Na5H4F (space group C2/m); HISS; theoretical energy band gap 5.62 eV
InAl3N4 (space group P21), P substituting for N (site 1 of 4), 1 in 16; HSE06; a-axis length 5.640 angstrom; b-axis lattice constant 5.234 angstrom; unit cell dimension c 6.491 angstrom; average nearest-neighbor distance at the 4-coordinate dopant site 2.256 angstrom; relative variation of the volume per atom 4.490 %
PdNi2Ge2Si (space group P4mm); PBEsol; volume per atom 13.7 Å³/atom
La3Fe2B2N3 (space group I4/mmm), (100) slab, 3.6 Å thick; HSE06; theoretical energy band gap 0.00 eV
Au2Zn3Sn2 (space group P63/mmc), neutral Au interstitial (Au_{i}), periodic cell with 42 atoms; vdW-DF-C09 (remark: doubtful: a label or description may not fit the structure that was computed); mean density of states in a window of roughly ±0.4 eV centred on E_F 0.307 states/eV per atom
CuNiCo6Al4 (space group I4/mmm); optB86b-vdW; mean density of states in a window of roughly ±0.4 eV centred on E_F 0.987 states/eV per atom; spin polarisation in the vicinity of the Fermi level -33.42 %; highest spin moment of any atom 0.646 Bohr magnetons
ScNb2B6 (space group P6/mmm), (10-10) surface, 18.6 Å film; HSE06; E_vac − E_F 5.02 eV
Mg2SeTe (space group I-42d), (110) slab, 8.8 Å thick; optB86b-vdW (remark: doubtful: it includes the strain energy of another functional's geometry); surface energy per unit area 0.52 J/m²
CaNi4Si2 (space group I4/mcm); PET-OMat-S (machine-learned potential); elastic stiffness c44 21.04 GPa; Voigt-Reuss-Hill Poisson ratio ν_VRH 0.379; polycrystalline longitudinal sound velocity 5.808 km/s; transverse sound velocity v_t of the polycrystalline aggregate 2.563 km/s; Debye temperature from elastic constants 360.7 K
BaIr2GaSn (space group P4/nmm), (100) slab, 4.4 Å thick; r2SCAN (remark: doubtful); mean density of states in a window of roughly ±0.2 eV centred on E_F 0.427 states/eV per atom
Ga2Al3As5 (space group Cm), (010) slab, 6.0 Å thick; r2SCAN+D3(BJ); E_vac − E_VBM 5.47 eV
Sc6InGa (space group P4/mmm), Sc-site Ta (Ta_{Sc}) (next to 4 In and 8 Sc), 1 in every 24 substituted; OFR2 (remark: doubtful: it includes the strain energy of another functional's geometry); substitution energy 0.93 eV
CsSr2O6I (space group R3); HLE16; mean electronic dielectric constant ε_∞ 2.720; long-wavelength index of refraction (isotropic average) 1.649; birefringence (n_e − n_o) -0.040
Sc10Ga3As3 (space group P-62m); PBEsol (remark: doubtful: the average over energy may be far from the value at the Fermi level itself, and can even change the other way); mean density of states in a window of roughly ±0.4 eV centred on E_F 0.756 states/eV per atom
SrMgZn3O5 (space group Cm); HSE06; theoretical energy band gap 3.15 eV
Sc6RuP2 (space group P-62m), (10-10) slab, 12.4 Å thick; PBEsol; surface energy per unit area 1.07 J/m²
PbZrF6 (space group Cmme), (110) surface, 6.2 Å film; r2SCAN+rVV10; electron affinity (EA) 2.83 eV
RbNa2Au3Bi2 (space group R-3m), neutral Rb vacancy, 32-atom cell, from the pure elements; PBEsol; E_f 1.64 eV
Sc4SnC2Sb (space group P-6m2), neutral vacant Sb site (Va_{Sb}), 32-atom cell, μ_i = μ_i(pure element); SOGGA11; E_f 1.52 eV
Na2CoSe2 (space group Ibam); LDA (remark: not the ground state); mean density of states in a window of roughly ±0.4 eV centred on E_F 0.778 states/eV per atom; spin polarisation in the vicinity of the Fermi level -31.55 %; highest spin moment of any atom 1.864 Bohr magnetons
LaHBr2 (space group P63/mmc), two-dimensional structure, number of layers: 2; vdW-DF2; electron affinity (EA) 4.04 eV
Be2GeSiAs3P (space group P1); MACE-MPA-0+D3(BJ) (machine-learned potential); transverse sound velocity v_t of the polycrystalline aggregate 3.320 km/s; Debye temperature from elastic constants 417.1 K
Sc2RuIrZn2 (space group Pm); r2SCAN; a-axis length 3.347 angstrom; b-axis lattice constant 4.354 angstrom; unit cell dimension c 6.757 angstrom; crystallographic density D_x 8.946 g/cm³; mean distance to the closest neighbouring atom 2.692 angstrom; avg. distance from Sc to its 12 NNs 2.874 angstrom
Po (space group Pm-3m), (311) slab, 5.0 Å thick; optPBE-vdW (remark: doubtful: it includes the strain energy of another functional's geometry); surface energy per unit area 0.38 J/m²
Co3Cu2Al8 (space group Cmmm), (110) slab, 19.6 Å thick; HSE06; mean density of states in a window of roughly ±0.2 eV centred on E_F 0.262 states/eV per atom
GeSi4C2 (space group Cm), neutral interstitial H (H_{i}), periodic cell with 42 atoms; r2SCAN; mean density of states in a window of roughly ±0.4 eV centred on E_F 0.124 states/eV per atom
SrV2O5 (space group P21/m), Sr-site Y (Y_{Sr}), 1 in every 4 substituted; SCAN+rVV10 (remark: doubtful); total spin magnetic moment of the cell 0.004 Bohr magnetons; highest spin moment of any atom 1.215 Bohr magnetons
V3IrRh (space group Cmmm); MACE-MPA-0 (machine-learned potential); Voigt–Reuss–Hill shear modulus 66.47 GPa; VRH Young's modulus 179.2 GPa; ω_max(Γ) of the simulation cell 266.1 1/cm; alloy formation enthalpy from the I4/mmm parent compounds V3Rh2 and V3Ir2 -8.370 meV per atom; Voigt-Reuss-Hill Poisson ratio ν_VRH 0.347; polycrystalline longitudinal sound velocity 5.104 km/s
CsAuSe3 (space group C2/c); r2SCAN; volume per atom 33.0 Å³/atom [experiment: volume 31.67 Å³/atom (diffraction)]
Nb8Au (space group I4/mmm); HISS; mean density of states in a window of roughly ±0.2 eV centred on E_F 0.676 states/eV per atom
V7Zn (space group R-3m); r2SCAN; a-axis length 8.540 angstrom; unit cell dimension c 10.11 angstrom
Gd2BiO2 (space group I4/mmm), (100) slab, 5.8 Å thick; r2SCAN; mean density of states in a window of roughly ±0.2 eV centred on E_F 0.174 states/eV per atom; highest spin moment of any atom 6.922 Bohr magnetons